Simulation summary

Crystal, Symmetry, System, experiment, Method, Remark, Result
rhombohedral ordered Sn0.25Ge0.75, #160, +1% biaxial strain in the (0001) plane, -, vdW-DF-C09, -, density of states within about 0.2 eV of the Fermi level 0.061 states/eV per atom
rhombohedral LaSb5O12, #166, +2.4% biaxial strain in the (0001) plane, "unstrained LaSb5O12 (R-3m): volume 13.96 Å³/atom (293 K, diffraction)", CHGNet 0.3.0+D3(BJ) (machine-learned potential), -, volume 14.4 Å³ per atom
trigonal Cd3Zn3S5Se, #156, -, -, r²SCAN, -, hole mass (harmonic mean over directions) 0.374 m_e
NiPd, Pm-3m, -, -, r²SCAN, -, density of states within about 0.2 eV of the Fermi level 0.935 states/eV per atom; mean Fermi velocity 4.287 10⁵ m/s; spin polarisation near the Fermi level -76.57 %; largest spin moment on one atom 0.922 μB
HfSnO4, Cmmm, on the lattice of HfGeO4, -, LDA, -, static dielectric constant 15.9
orthorhombic Ta2WCN2, #38, +1.5% uniaxial strain along [010], -, PET-OMAD-S (machine-learned potential), -, volume 11.3 Å³ per atom
Al3B3N5Sb, Amm2, -, -, LDA, doubtful: it includes the strain energy of another functional's geometry, formation energy -0.53 eV per atom
cubic Cs2SnI6, #225, -2% biaxial strain in the (001) plane, -, WC, without LO-TO splitting, highest zone-center phonon 165 cm⁻¹
NbMoS4, P-6m2, -, -, LDA, without LO-TO splitting, highest zone-center phonon 450 cm⁻¹
HS, P41212, -, -, PET-OMat-S (machine-learned potential), doubtful: it includes the strain energy of another functional's geometry, formation energy -0.07 eV per atom
orthorhombic CoNiCu, #44, +3% biaxial strain in the (100) plane, -, SevenNet-l3i5 (machine-learned potential), -, volume 11.4 Å³ per atom
orthorhombic ordered Ge0.5Si0.5O2, #46, at 3 GPa, -, r²SCAN, -, volume 15.6 Å³ per atom
RbAuC2N2, R-3, -0.8% biaxial strain in the (0001) plane, -, revPBE, -, "energy relative to the unstrained cell 0.088 meV/atom; mean in-plane stress, positive in tension -0.067 GPa"
monoclinic Ca2CoAl3O8, #4, -, -, r²SCAN, -, magnetic moment 0.00 μB per atom
c-BN, -, -1% biaxial strain in the (001) plane, unstrained BN (F-43m): volume 5.91 Å³/atom (diffraction), PBE, -, volume 5.9 Å³ per atom
FePtPdNi, Pmmm, -, -, PBE, -, magnetic moment 1.16 μB per atom
monoclinic In2GeSiO7, #8, -2% biaxial strain in the (010) plane, -, HSE06@PBE, -, computed band gap 4.31 eV
tetragonal YInF6, #123, +1.5% biaxial strain in the (110) plane, -, r2SCAN+SOC, doubtful, hole mass (harmonic mean over directions) 3.502 m_e
hexagonal InAlS3, #194, -1% uniaxial strain along [11-20], -, PBEsol, doubtful, mean electronic relative permittivity 7.641; long-wavelength refractive index (mean over directions) 2.764
rock-salt RbH, Fm-3m, -3% biaxial strain in the (001) plane, "unstrained RbH (Fm-3m): optical gap 4.91 eV (at an unstated temperature, by optical transmission)", GW (G0W0@PBE), -, computed band gap 5.20 eV
monoclinic In5Al3P4As4, #8, -, -, r²SCAN, -, hole mass (harmonic mean over directions) 0.204 m_e
SiSn, P-3m1, -, -, PW91, -, density of states within about 0.2 eV of the Fermi level 0.301 states/eV per atom
rhombohedral Ga5AlN6, #146, +0.8% uniaxial strain along [0001], -, PBE, -, mean transverse strain -0.140 %
orthorhombic Au3Cu3Sn2, #38, "-4.5% uniaxial strain along [010], other dimensions held", -, r²SCAN, doubtful, energy relative to the unstrained cell 14.13 meV/atom
β-Si3N4, -, started as P63/m, "C33 600 GPa (β, whiskers), C44 117 GPa (β, gas-pressure sintered polycrystal, single-crystal constants derived from X-ray elastic constants via Kröner model, X-ray diffraction)", PBEsol, -, elastic constant C33 533.4 GPa; elastic constant C44 96.50 GPa
trigonal ScInAl2O6, #164, -, -, MACE-MPA-0 (machine-learned potential), -, shear modulus (Hill average) 94.66 GPa; Young's modulus (Hill average) 242.9 GPa; elastic constant C11 289.8 GPa; elastic constant C12 137.9 GPa; elastic constant C13 131.6 GPa; elastic constant C33 299.5 GPa
hexagonal VNbC2, #187, -, -, PBE, -, "density of states within about 0.2 eV of the Fermi level 0.598 states/eV per atom; mean Fermi velocity 4.312 10⁵ m/s; Drude plasma energy (mean over directions) 5.253 eV; Drude plasma energy (in the basal plane) 4.542 eV; Drude plasma energy (along c) 6.443 eV; resistivity times mean free path, ρλ (mean over directions) 8.412 10⁻¹⁶ Ω m²"
monoclinic TaWCrAsP2, #8, -, -, LDA, -, density 10.77 g/cm³; mean distance to the nearest neighbour 2.413 Å; lattice constant a 6.387 Å; lattice constant b 6.411 Å; lattice constant c 8.487 Å; β of the conventional cell 100.8 °
rhombohedral double perovskite Ba2BiTaO6, -, +1% biaxial strain in the (0001) plane, "Ba2BiTaO6 (R-3): band gap 3.2 eV (film, 40 nm, optical absorption)", HSE06, -, computed band gap 3.63 eV
TaNbO5, Pmm2, -3% uniaxial strain along [001], -, PET-OMAD-S (machine-learned potential), doubtful, volume 13.5 Å³ per atom
elpasolite Cs2LiLaCl6, -, +1.5% shear strain between [001] and [110], -, PBEsol, doubtful, hole mass (harmonic mean over directions) 1.770 m_e
tetragonal Sr6SnPbO2, #123, P4/mmm order with 67% unlike pairs, -, PBE, -, computed band gap 0.00 eV